First-principles data

Q: What does DFT (r2SCAN) give for GeP (Fm-3m)?
A: The G is 70 GPa and the modulus of elasticity is 171 GPa.

Q: What does DFT (r2SCAN) give for scandium tantalum boride (ScTaB₄) (#191)?
A: The r.m.s. velocity on the Fermi surface is 7.70 10⁵ m/s.

Task: estimate the r²SCAN with the gap of HSE06, with independent particles result for thallium titanium oxide (Tl₂Ti₂O₇) (#96).
Answer: film extinction coefficient at 248 nm 1.53 and film refractive index at 248 nm 2.74

Q: What does DFT (r2SCAN) give for the Sc-Cu-Al compound ScCuAl₄ (#123)?
A: The electrical resistivity due to phonon scattering at 300 K along the least resistive direction is 8.04 μΩ-cm, the ratio of the largest to the smallest principal resistivity is 2.75, the r2SCAN electron-phonon resistivity at 77 K in the Ziman approximation is 1.09 μΩ-cm, the temperature coefficient of the phonon-limited resistivity at 300 K in r2SCAN is 0.394 % per K, the r2SCAN Drude scattering time τ at 300 K is 20.2 fs and the Drude plasma frequency calculated with r2SCAN is 4.88 eV.

Task: estimate the DFT (r2SCAN) result for BaCuOSe (#67).
Answer: density 5.62 g/cm^3, E_hull (compound itself excluded from the hull) 257 meV per atom, cohesive energy (E_coh) 4.22 eV per atom and D(EF) 0.59 per eV per atom

Q: What does Meep, on r²SCAN give for the Ta-Ni-Ru-Zn compound Ta₂NiRu₃Zn₂ (#224)?
A: The WGP extinction ratio at 365 nm is 46.8 dB and the pass-axis transmittance of the wire grid at 365 nm is 60 %.

Experimentally, SnS2 (P-3m1) has a bulk modulus of 27.9 GPa.
Task: estimate the DFT (r2SCAN) result for 2H-tin(IV) sulfide.
Answer: bulk modulus 25 GPa

Q: What does r²SCAN+U give for Na₃SrFe₂(PO₄)₃ (#15)?
A: The maximum magnetic moment on an individual atom is 3.44 Bohr magnetons, the Js is 0.00 T and the energy advantage of parallel spin alignment over the best alternative arrangement is -4 meV per magnetic atom.

Task: estimate the r²SCAN+rVV10, Reuss's bound at 300 K result for Rb₂Ba₂Mg₇Ga₄F₂₄ (#164).
Answer: bulk modulus in the Reuss approximation at T = 300 K from the r2SCAN meta-GGA 29.8 GPa

Q: What does DFT (r2SCAN) give for scandium rhenium iridium nitride (Sc₉Re₁₂Ir₈N₆) (#149)?
A: The net magnetization is 0.0 Bohr magnetons per atom.

Task: estimate the hybrid DFT (HSE06) result for (C₂H₆)(CH₄)(HCl)₂(PCl₂F) (#2).
Answer: calculated min. direct gap 5.92 eV

Experimentally, NaNiO2 (C2/m) has an ordered moment of 1 μB (monoclinic Jahn-Teller distorted layered structure, powder, for Ni, neutron diffraction).
Task: estimate the r²SCAN+U result for O'3-sodium nickelate (#12).
Answer: maximum magnetic moment on an individual atom 0.99 Bohr magnetons, Js 0.00 T and energy advantage of parallel spin alignment over the best alternative arrangement -4.3 meV per magnetic atom

In the lab, BaNbO3 (Pm-3m) shows a volume of 13.18 Å³/atom (diffraction).
Q: What does DFT (r2SCAN) give for barium niobium oxide (BaNbO₃) (#194)?
A: The atomic volume is 14 Å^3/atom.

Task: estimate the DFT (r2SCAN) result for AlGeP (#156).
Answer: density 3.38 g/cm^3, E_hull (compound itself excluded from the hull) 63 meV per atom and cohesive energy (E_coh) 4.05 eV per atom

Q: What does DFT (LDA) give for the (100) surface of LuPtSn (F-43m)?
A: The surface energy σ is 1.5 J m-2.

Task: estimate the r²SCAN, with independent particles result for lithium aluminum silicide (LiAlSi) (#65).
Answer: film extinction coefficient at 365 nm 2.69 and film refractive index at 365 nm 2.71

Task: estimate the r²SCAN+rVV10 result for copper scandium selenide (Cu₉Sc₅Se₁₂) (#6).
Answer: bulk modulus 74 GPa

Q: What does r²SCANh give for La2Ti3O9 (P21/m)?
A: The E_form is -3.6 eV per atom.

Task: estimate the r²SCAN+U result for CsTlCu2O2 (Pmmn) (elements: Cs and Tl).
Answer: lowest Cs–Tl antisite pair formation energy 0.54 eV

Q: What does r²SCAN with the gap of HSE06, with independent particles give for Ca2Nb2O7 (P21)?
A: The film extinction coefficient at 193 nm is 1.29 and the film refractive index at 193 nm is 2.69.

Q: What does Boltzmann equation in PBEsol give for In2Ga3O6N (R3m) (temperature: 300)?
A: The PBEsol-BTE ⟨κ_lat⟩ at 300 K is 18.80 W m-1 K-1, the lowest directional κL at 300 K from the PBEsol phonon Boltzmann transport equation is 13.39 W m-1 K-1, the lattice thermal conductivity anisotropy κ_max/κ_min at 300 K (PBEsol, BTE) is 1.61, the mean frequency-normalised phonon broadening at 300 K from Boltzmann transport with the PBEsol functional is 1.44 % and the κC/(κP + κC) at T = 300 K (PBEsol phonon BTE) is 1.54 %.

Task: estimate the r²SCAN+rVV10 result for ordered Mg₀.₂₅Hg₀.₅Cd₀.₂₅Se (#121).
Answer: G 14 GPa and modulus of elasticity 38 GPa

Task: estimate the Meep, on r²SCAN+U with the gap of HSE06 result for silver copper cobalt oxide (AgCuCo₂O₄) (#166).
Answer: WGP extinction ratio at 248 nm 49.6 dB and pass-axis transmittance of the wire grid at 248 nm 40 %

Q: What does r²SCAN+rVV10 give for magnesium gallium telluride (MgGa₂Te₄) (#82)?
A: The bulk modulus is 32 GPa.